crystal & symmetry & system & theory & remark & result & experiment \\
\hline
BiO3Ru & Pm-3m & - & PBEsol & - & electronic density of states near the Fermi level (within about 0.2 eV) 0.746 states/eV per atom; near-EF spin polarization -36.78 %; largest local spin magnetic moment μ_spin 0.483 μB & - \\
HgGeBi2 & P3m1 & on the lattice of HgSiBi2 & LDA (VWN) & - & electronic density of states near the Fermi level (within about 0.2 eV) 0.499 states/eV per atom; average Fermi velocity 4.714 10⁵ m/s & - \\
Ta3W2C5 & Immm & +1% biaxial strain in the (001) plane, other dimensions held & r2SCAN & - & electronic density of states near the Fermi level (within about 0.2 eV) 0.396 states/eV per atom & - \\
HfWCN & R3m & - & PBE & - & electronic density of states near the Fermi level (within about 0.2 eV) 0.312 states/eV per atom; average Fermi velocity 6.390 10⁵ m/s & - \\
B2 rhodium aluminide & Pm-3m & - & r2SCAN & - & electronic density of states near the Fermi level (within about 0.2 eV) 0.236 states/eV per atom; polycrystalline shear modulus in the Voigt-Reuss-Hill approximation 106.4 GPa; VRH Young's modulus 274.3 GPa; second-order elastic constant C11 331.3 GPa; second-order elastic constant C12 158.6 GPa; second-order elastic constant C44 122.4 GPa & - \\
ordered CGe0.5Si0.5 & C2/m & - & PBE & - & electronic density of states near the Fermi level (within about 0.2 eV) 0.159 states/eV per atom & - \\
BaSc2ZrS4 & C2/m & - & PBEsol & - & electronic density of states near the Fermi level (within about 0.2 eV) 0.399 states/eV per atom & - \\
BiC2Ta & P3m1 & constrained to the BiVC2 lattice & r2SCAN+rVV10 & - & electronic density of states near the Fermi level (within about 0.2 eV) 0.338 states/eV per atom & - \\
FeTe2 & P-3m1 & - & r2SCAN & - & electronic density of states near the Fermi level (within about 0.2 eV) 0.955 states/eV per atom; average Fermi velocity 2.993 10⁵ m/s; near-EF spin polarization -41.61 %; largest local spin magnetic moment μ_spin 2.025 μB & - \\
ordered AlTe0.5Se0.5 & Fmmm & - & PBE & - & electronic density of states near the Fermi level (within about 0.2 eV) 0.094 states/eV per atom & - \\
CuMo & P4/mmm & - & r2SCAN & - & electronic density of states near the Fermi level (within about 0.2 eV) 0.668 states/eV per atom; average Fermi velocity 5.900 10⁵ m/s & - \\
N5NbTi3Zr & I4mm & +2.4% biaxial strain parallel to (001) & LAK & - & electronic density of states near the Fermi level (within about 0.2 eV) 0.428 states/eV per atom & - \\
HfN3TiZr & I4mm & (100) plane strained biaxially by +2.25%, remaining dimensions unchanged & PBE & - & electronic density of states near the Fermi level (within about 0.2 eV) 0.360 states/eV per atom & - \\
Nb4OP2 & P-6m2 & - & MS2 & - & electronic density of states near the Fermi level (within about 0.2 eV) 0.422 states/eV per atom & - \\
FeB-type HfSi & Pnma & - & PBE & - & electronic density of states near the Fermi level (within about 0.2 eV) 0.220 states/eV per atom & - \\
Al4N3P & Amm2 & - & r2SCAN & - & electronic density of states near the Fermi level (within about 0.2 eV) 0.020 states/eV per atom & - \\
AlB2-type chromium diboride & - & - & r2SCAN & not the ground state & electronic density of states near the Fermi level (within about 0.2 eV) 0.413 states/eV per atom; average Fermi velocity 3.786 10⁵ m/s; near-EF spin polarization 57.56 %; largest local spin magnetic moment μ_spin 1.982 μB & ordered moment = 0.5 μB (hexagonal C32 (AlB2-type), single crystal, for Cr, neutron scattering) \\
AlInNSb & R3m & -0.75% strain applied along the [1-100] axis & PBEsol & - & electronic density of states near the Fermi level (within about 0.2 eV) 0.247 states/eV per atom & - \\
SSeTi & P-3m1 & - & LDA & - & electronic density of states near the Fermi level (within about 0.2 eV) 0.281 states/eV per atom & - \\
ordered Ta0.5Nb0.5Si & R-3m & - & r2SCAN & - & electronic density of states near the Fermi level (within about 0.2 eV) 0.566 states/eV per atom & - \\
iridium dioxide & P4_2/mnm & -3% strain applied along the [001] axis & revTPSS & - & electronic density of states near the Fermi level (within about 0.2 eV) 0.471 states/eV per atom & - \\
C3NbTaTi & I4mm & -1.6% biaxial strain parallel to (001) & LDA & - & electronic density of states near the Fermi level (within about 0.2 eV) 0.320 states/eV per atom; strain energy per atom 14.44 meV/atom; average in-plane stress (σxx + σyy)/2 (tensile > 0) -14.09 GPa & - \\
VWCAs & R3m & - & RPBE & - & electronic density of states near the Fermi level (within about 0.2 eV) 0.606 states/eV per atom; average Fermi velocity 3.020 10⁵ m/s & - \\
HgIn & R-3m & +2.4% biaxial strain in the (0001) plane, other dimensions held & r2SCAN & - & electronic density of states near the Fermi level (within about 0.2 eV) 0.442 states/eV per atom; average Fermi velocity 12.26 10⁵ m/s & - \\
gold dioxide & Fmmm & -1.5% biaxial strain parallel to (001) & LAK & - & electronic density of states near the Fermi level (within about 0.2 eV) 0.756 states/eV per atom; average Fermi velocity 2.519 10⁵ m/s & - \\
NbO4Ti & P-4m2 & - & PBE & - & electronic density of states near the Fermi level (within about 0.2 eV) 0.651 states/eV per atom; near-EF spin polarization 89.27 %; largest local spin magnetic moment μ_spin 0.434 μB & - \\
Hf3Se8V & - & 2D sheet & revPBE & doubtful: the average over energy may be far from the value at the Fermi level itself, and can even change the other way & electronic density of states near the Fermi level (within about 0.2 eV) 0.464 states/eV per atom & - \\
AlB2Cu2 & Cmmm & - & WC & - & electronic density of states near the Fermi level (within about 0.2 eV) 0.295 states/eV per atom & - \\
Al2Ba3Si2 & Immm & - & r2SCAN & - & electronic density of states near the Fermi level (within about 0.2 eV) 0.399 states/eV per atom & - \\
nickel thiophosphate & - & 2D sheet & PBEsol & not the ground state & electronic density of states near the Fermi level (within about 0.2 eV) 0.494 states/eV per atom; near-EF spin polarization 0.96 %; largest local spin magnetic moment μ_spin 1.069 μB & - \\
AuMgP & P-62m & - & LDA & - & electronic density of states near the Fermi level (within about 0.2 eV) 0.136 states/eV per atom; polycrystalline shear modulus in the Voigt-Reuss-Hill approximation 14.63 GPa; VRH Young's modulus 42.01 GPa; second-order elastic constant C11 152.6 GPa; second-order elastic constant C12 119.3 GPa; second-order elastic constant C13 78.50 GPa & - \\
Br2MoP2W & P-6m2 & - & PBEsol & - & electronic density of states near the Fermi level (within about 0.2 eV) 0.788 states/eV per atom & - \\